At the PBEsol level, WRh (Pmma) shows a volume of 14.5 Å^3/atom.
At the PET-MAD-S 1.6 (machine-learned potential) level, CGe7 (P3m1) shows a volume of 20.1 Å^3/atom.
According to HSE06, CsGeI3 (R3m) has a volume of 45.2 Å^3/atom. In experiments on it, the volume is 42.79 Å³/atom (293 K, diffraction).
According to HSE06, CaRhNiSn2 (I-4m2) has a volume of 21.1 Å^3/atom.
According to r2SCAN+D3(BJ)-ATM, AgAlO2 (I-42d) has a volume of 12.5 Å^3/atom. As measured, AgAlO2 (P63/mmc) has a volume of 11.09 Å³/atom (diffraction).
At the r2SCAN+D3(BJ)+SOC level, InScAl3N5 (R3m) (+2.4% [0001] uniaxial strain) shows a volume of 12.3 Å^3/atom.
According to PET-OMAD-S (machine-learned potential), CdBe2STe2 (C222) has a volume of 20.6 Å^3/atom.
At the r2SCAN level, CsKZrF6 (P312) shows a volume of 23.2 Å^3/atom.
At the r2SCAN level, Ti3Rh (Pm-3n) shows a volume of 15.6 Å^3/atom.
At the HSE06+D3 level, AlS (P63/mmc) (3 GPa) shows a volume of 20.2 Å^3/atom.
According to HSE06, YZr2Rh (P4mm) (remark: doubtful: it relaxed to a cell whose proportions differ from the given one's by over 8%) has a volume of 22.7 Å^3/atom.
According to PBEsol, Ca6Cu2AuBi3 (Immm) has a volume of 25.8 Å^3/atom.
At the r2SCAN level, Na3Ba3P2Sb (P-62m) shows a volume of 30.5 Å^3/atom.
At the LDA level, beta-MoSi2 (P6222) shows a volume of 13.0 Å^3/atom. As measured, MoSi2 (I4/mmm) has a volume of 13.42 Å³/atom (diffraction).
According to r2SCAN+rVV10, In5GaP4Sb2 (C222) has a volume of 27.2 Å^3/atom.
According to rVV10, rhombohedral S (R-3) (at 1 GPa) has a volume of 22.0 Å^3/atom. In experiments on S (R-3) at ambient pressure, the volume is 23.56 Å³/atom (183 K, diffraction).